Task: estimate the DFT (PBE) result for NiPtSi2(110) surface in P4mm, No. 99 (9.2 Å slab) (remark: doubtful: it includes the strain energy of another functional's geometry).
Answer: E_surf 0.67 J m⁻²

Q: What does DFT (r2SCAN) give for SnSi5Ge2C4 in Pm?
A: The volume per atom is 15.0 Å³/atom.

Task: estimate the PBE+D3(BJ) result for a free-standing 2D crystal of Mo2S3Te in P21/m, No. 11 (layer count 1).
Answer: energy of cleavage 0.52 J m⁻²

Task: estimate the PET-OMat-S (machine-learned potential) result for a (010) slab of sinoite (Si2N2O) (11.0 Å slab).
Answer: E_surf 2.04 J m⁻²

Task: estimate the HSE06@PBE result for 3C-SiC(110) surface (H-passivated thin film, t = 7.8 Å).
Answer: conduction band minimum below the vacuum level 2.67 eV

Task: estimate the PBE+D3(BJ) result for H4NBr phase IV(110) surface (5.6 Å slab).
Answer: conduction band minimum below the vacuum level 1.89 eV

When CdMg (Pmma) is measured, the volume is 21.31 Å³/atom (diffraction).
Q: What does DFT (PBE) give for CdMg in Pmma, No. 51?
A: The volume per atom is 21.7 Å³/atom.

As measured, TiHfO4 (orthorhombic alpha-PbO2 type, disordered, Pbcn) has a formation enthalpy of -2034 kJ/mol (powder, 298 K, oxide-melt solution calorimetry with tabulated oxide enthalpies).
Q: What does DFT (PBEsol) give for TiHfO4 in C2/m, No. 12?
A: The E_form is -3.36 eV atom⁻¹.

Task: estimate the DFT (r2SCAN) result for CaF2-type CoSi2.
Answer: DOS near EF (about ±0.2 eV) 0.321 states/eV per atom and avg. Fermi velocity vF 7.902 10⁵ m/s

Q: What does rev-vdW-DF2 give for a sheet of BN in P-6m2 (1 layer)?
A: The ionization potential is 5.98 eV.

Task: estimate the PET-MAD-S 1.6 (machine-learned potential) result for Al2Sc3N5 in C2/m, No. 12.
Answer: E_form -1.83 eV atom⁻¹

Task: estimate the DFT (PBE) result for AlCu2Ag2(11-20) surface in R3m, No. 160 (7.0 Å slab) (remark: doubtful: it includes the strain energy of another functional's geometry).
Answer: E_surf 0.90 J m⁻²

Q: What does PBEsol+D3(BJ) give for Si3As3N(0001) surface in P63/m, No. 176 (7.7 Å slab)?
A: The calculated minimum vertical band gap is 0.686 eV.

Q: What does DFT (r2SCAN) give for a substitutional C impurity at the N site (C_{N}) in layered hexagonal AlN in P63/mmc, No. 194 (1 out of 24)?
A: The substitution energy is 4.58 eV.

Q: What does DFT (PBE) give for Nd2SbO2(101) surface in I4/mmm, No. 139 (3.8 Å slab)?
A: The E_surf is 0.61 J m⁻².

Q: What does DFT (PBEsol) give for a slab cut parallel to the (11-20) plane of ZnMgSe2 (ca. 8 Å thick)?
A: The conduction band minimum below the vacuum level is 3.66 eV.

Task: estimate the PBEsol+D3(BJ) result for a free-standing 2D crystal of As in Cmce, No. 64 (thickness of 2 layers) (remark: doubtful).
Answer: DOS near EF (about ±0.2 eV) 0.041 states/eV per atom

As measured, CsF (Fm-3m) has a volume of 27.11 Å³/atom (diffraction).
Q: What does DFT (PBEsol) give for rock salt CsF?
A: The volume per atom is 26.4 Å³/atom.

Q: What does DFT (PBEsol) give for Cu6SbAsSe8 in Amm2, No. 38?
A: The E_form is -0.14 eV atom⁻¹.

Q: What does DFT (PBEsol) give for a neutral Se antisite on the Te site (Se_{Te}) (next to 2 Cd and 4 Mg) in Cd2Mg2SeTe3 in Pmmm, No. 47 (32 atoms per supercell, pure elements as reference)?
A: The energy of formation is -0.44 eV.

Task: estimate the DFT (LDA) result for zinc-blende GeC in F-43m.
Answer: elastic Debye temperature θD 738.9 K

Q: What does DFT (PBEsol) give for a neutral missing O atom (V_{O}) in cubic TiSrO3 (40 atoms per supercell, pure elements as reference) (remark: doubtful: it includes the strain energy of another functional's geometry)?
A: The energy of formation is 5.31 eV.

Task: estimate the DFT (PBE) result for Nb3Zr2N5 in C2/m.
Answer: E_form -1.31 eV atom⁻¹

In experiments on AlTi4N3 (P63/mmc), a = 2.98, c = 23.37 Å (MAX phase).
Task: estimate the DFT (PBE) result for 413 MAX phase AlTi4N3.
Answer: cell parameter a 2.995 Å and c-axis length 23.45 Å